Task: estimate the PET-MAD-S 1.6 (machine-learned potential) result for cubic Ba6SnO8 (space group Fm-3m, cubic) ((001) in-plane biaxial strain of -3%).
Answer: strain energy per atom 19.64 meV atom⁻¹ and average in-plane stress (tensile positive) -5.341 GPa

Q: What does r2SCAN give for GaAlPSb (space group P-4m2)?
A: The polycrystalline transverse sound velocity is 3.153 km s⁻¹ and the θD from the mean sound velocity is 358.6 K.

Task: estimate the HSE06 result for tetragonal TiCr2Ag9 (space group P4/mmm, tetragonal) (in the TiCr2Pt9 lattice).
Answer: theoretical band gap 0.00 eV

Task: estimate the r2SCAN result for Pb7SnS6Se2 (space group C2/m) (remark: doubtful).
Answer: harmonic mean of the directional hole effective masses 0.134 m_e

Q: What does PBEsol give for monoclinic NiTlSe (space group C2/m, monoclinic)?
A: The mean density of states in a window of roughly ±0.2 eV centred on EF is 0.316 states/eV per atom.

Task: estimate the PBEsol result for vacancy-ordered double perovskite Rb2SeBr6 (space group Fm-3m, cubic) (pressure: 2 GPa).
Answer: electron band mass 0.26 m_e

Task: estimate the r2SCAN+D4 result for 87R-SiC (space group R3m) (+2.4% biaxial strain in the (0001) plane).
Answer: V/N 10.7 Å³ per atom
Measurements on unstrained SiC (R3m) find a volume of 10.36 Å³/atom (diffraction).

Task: estimate the rev-vdW-DF2 result for WHfS2Te2 (space group P-3m1).
Answer: E_f -0.63 eV/atom